When Mg2SiTe3Se [Cm, No. 8] is calculated with SevenNet-0 (machine-learned potential) (remark: doubtful: it relaxed to a cell whose proportions differ from the given one's by over 8%), the B_0 is 23 GPa.
We ran vdW-DF on GeSiO4 [Cmmm] (remark: without LO-TO splitting) and found that its ω_max(Γ) is 826 1/cm.
We ran DFT (PBEsol) on GaPbIO6 [P312, No. 149] and found that its B_0 is 102 GPa.
We ran PET-OMat-S (machine-learned potential) on Na2ScSbTe4 [P2/m, No. 10] and found that its B_0 is 29 GPa.
When Sc2Pd3In2 [R-3m] is calculated with N12, the DOS within ~0.2 eV of E_F is 0.440 states/eV per atom.
We ran HISS on Hf2RhAu3 [P4mm] (+1% uniaxial strain along [110], other dimensions held) and found that its DOS within ~0.2 eV of E_F is 0.325 states/eV per atom, its strain-induced change in total energy is 1.813 meV/atom and its uniaxial tensile stress (negative in compression) is 3.203 GPa.
We ran PET-OMat-S (machine-learned potential) on V3Mn [P4/mmm, No. 123] and found that its Hill-averaged shear modulus G_H is 62.89 GPa, its Young's modulus E in the Hill approximation is 170.8 GPa, its elastic stiffness c11 is 325.5 GPa, its elastic stiffness c12 is 142.8 GPa, its elastic stiffness c13 is 141.4 GPa and its elastic stiffness c33 is 303.6 GPa.
When HfCuAl [P4/nmm, No. 129] is calculated with SevenNet-l3i5 (machine-learned potential), the elastic stiffness c44 is 26.30 GPa, the ν_VRH is 0.380, the polycrystalline longitudinal sound velocity is 4.382 km s⁻¹, the transverse elastic wave velocity in the polycrystal is 1.930 km s⁻¹ and the θ_D^el is 254.3 K.
When Ba3Sc2ZrS7O2 [C2/m] is calculated with DFT (PBEsol), the formation enthalpy is -2.14 eV atom⁻¹.
When HfPt2Se4Te2 [P-3m1, No. 164] is calculated with r²SCAN+rVV10, the frequency of the lowest Γ-point optical mode (negative values denote imaginary frequencies) is 19.76 1/cm.
We ran r2SCAN meta-GGA on BaSbO3 [C2/m, No. 12] (same cell size and shape as BaBiO3) (remark: without LO-TO splitting) and found that its ω_max(Γ) is 547 1/cm. When unstrained BaSbO3 (breathing-distorted cubic perovskite, Fm-3m) is measured, the highest zone-centre phonon is 672 cm⁻¹ (powder, Raman scattering).
We ran DFT (PBEsol) on Zr2ZnGa5 [Cmmm, No. 65] and found that its B_0 is 109 GPa.
When Cu2PbTe3 [Imm2, No. 44] is calculated with HISS, the DOS within ~0.2 eV of E_F is 0.058 states/eV per atom.
We ran MACE-MPA-0 (machine-learned potential) on ordered ZrHf1.5Ti0.5O [Imm2, No. 44] and found that its transverse elastic wave velocity in the polycrystal is 2.286 km s⁻¹ and its θ_D^el is 298.4 K.
When Ba4Po3S [Pm-3m] is calculated with r2SCAN meta-GGA, the formation enthalpy is -1.94 eV atom⁻¹.
We ran TPSS on ordered Sn0.125Si0.875 [P-4m2, No. 115] (biaxially strained by +1% in the (001) plane) and found that its volume per atom is 22.1 A^3/atom.
When Mo3Rh2Pt [P-6m2] is calculated with MACE-MPA-0 (machine-learned potential) (remark: without LO-TO splitting), the ω_max(Γ) is 190 1/cm.
We ran r2SCAN meta-GGA on PtPd2 [P-3m1, No. 164] (+3% biaxial strain parallel to (0001), zero out-of-plane strain) and found that its nearest-neighbor distance averaged over all atoms is 2.797 Å, its minimum first-shell coordination distance d_min of Pd is 2.791 Å and its longest Pd–neighbour distance in the first coordination sphere is 2.844 Å.
We ran optB88-vdW on D019 WCo3 (biaxially strained by -1.5% in the (10-10) plane) and found that its DOS within ~0.2 eV of E_F is 0.737 states/eV per atom, its spin polarization near E_F is -8.58 % and its largest on-site spin moment is 0.340 μ_B.
When Ca2MgS3 [P-3m1] is calculated with DFT (PBEsol), the electron band mass is 0.43 m_0.
We ran HSE06 hybrid DFT on Li5NBr2 [Immm] (+3.38% shear strain between [010] and [100]) and found that its calculated minimum direct band gap is 3.528 eV, its strain-induced change in total energy is 1.398 meV/atom and its shear stress component is 0.774 GPa.
We ran r2SCAN meta-GGA on ordered MgSe0.5Te0.5 [I-42d, No. 122] (biaxially strained by +2.4% in the (001) plane) and found that its frequency of the lowest Γ-point optical mode (negative values denote imaginary frequencies) is 71.30 1/cm, its mean electronic dielectric constant ε_∞ is 4.678, its n_∞ (orientational average) is 2.163 and its birefringence (n_e − n_o) is -0.013.
When Zn2Cd2SSeTe2 [Fmm2] is calculated with MACE-MPA-0 (machine-learned potential), the B_0 is 45 GPa.
We ran SevenNet-l3i5 (machine-learned potential) on WAlSe3S [Amm2, No. 38] (remark: doubtful: the cell and its end members may not have kept one structure) and found that its formation energy referenced to the Cmmm phases of WAlS4 and WAlSe4 is -19.77 meV/atom.
We ran PET-OMat-S (machine-learned potential) on InGa5As6 [P31m, No. 157] and found that its formation enthalpy is -0.31 eV atom⁻¹.
We ran r2SCAN meta-GGA on CaSiO3 [P2_12_12_1, No. 19] and found that its calculated E_gap is 5.58 eV.
When TiMn2Ga [Fm-3m, No. 225] (biaxially strained by +1.2% in the (001) plane) is calculated with MACE-MPA-0 (machine-learned potential), the strain-induced change in total energy is 2.073 meV/atom and the average in-plane stress (tensile positive) is 2.013 GPa.
We ran SevenNet-l3i5 (machine-learned potential) on SC16 GaAs [Pa-3] and found that its frequency of the lowest Γ-point optical mode (negative values denote imaginary frequencies) is 59.74 1/cm.
We ran SG4 on HgSnSTe [C2/m, No. 12] and found that its DOS within ~0.2 eV of E_F is 0.306 states/eV per atom.
When EuIrGe2 [R-3m, No. 166] is calculated with HSE06 hybrid DFT, the volume per atom is 20.4 A^3/atom.
When Ba3SiO [Imma] (at 6 GPa) is calculated with r2SCAN meta-GGA, the lattice constant a is 7.271 Å, the b lattice parameter is 10.30 Å, the cell length c is 7.346 Å, the density ρ is 5.504 g cm⁻³, the nearest-neighbor distance averaged over all atoms is 2.729 Å and the minimum first-shell coordination distance d_min of O is 2.617 Å.
We ran PET-MAD-S 1.6 (machine-learned potential) on TiPtCu4 [F-43m] and found that its polycrystalline longitudinal sound velocity is 4.859 km s⁻¹, its transverse elastic wave velocity in the polycrystal is 2.591 km s⁻¹ and its θ_D^el is 369.5 K.